Computed values

crystal	space group	case	theory	result	observed
GdPt3Si	P4/nmm	-	PBE+U	cell length a 4.010 Å; unit-cell edge length c 11.74 Å	-
BaSi6N8	Imm2	biaxial ε∥ = +0.5%, (100) plane	r2SCAN	cell length a 7.911 Å; b lattice parameter 9.400 Å; unit-cell edge length c 4.864 Å; crystal density 3.837 g/cm³; mean NN distance 1.787 Å; d_min(Si–first shell) 1.669 Å	BaSi6N8 (Imm2): a = 7.932, b = 9.344, c = 4.836 Å (powder X-ray diffraction, on the paper's own axes)